As measured, BaTiO3 (R3m) has a volume of 12.84 Å³/atom (diffraction). Calculations on rhombohedral BaTiO3 (R3m) with HSE yield a mean atomic volume of 13 A^3/atom.
Calculations on tetragonal In3GaP4 (I-42m) with r²SCAN yield a G of 39 GPa and a tensile modulus of 99 GPa.
With HSE, we obtain for Cd5TeS4 (I-4) a magnetic moment per atom of 0.0 μB per atom.
Calculations on the (0 0 1) facet of tetragonal BaSc2O2 (I4/mmm) with r2SCAN+rVV10 yield a surface formation energy of 0.8 J/m2.
Experimentally, PbSe (Fm-3m) has a density of 8.15 g/cm³ (300 K) and a cohesive energy of 523 kJ/mol, or 2.71 eV per atom (heats of formation). With r2SCAN+rVV10, we obtain for rock-salt lead selenide a density of 8.21 g/cm^3, a decomposition energy (negative if stable) of -358 meV/atom and an atomisation energy per atom of 3.57 eV/atom.
In experiments on LaTiO3 (phase not stated), the saturation moment per atom is 0.0014 μB (polycrystal, 4.2 K, weak ferromagnet, approximate value). Calculations on orthorhombic lanthanum titanium trioxide (Pnma) with r2SCAN+U yield a magnetic moment per atom of 0.0 μB per atom.
Calculations on the (1 1 2) facet of tetragonal Fe6CoGe (P4/mmm) with RPBE yield a RPBE E_ads(H2O, molecular) of -0.14 eV.
Calculations on tetragonal FeRh5Al4 (P4/mmm) with r²SCAN yield a G of 111 GPa and a tensile modulus of 285 GPa.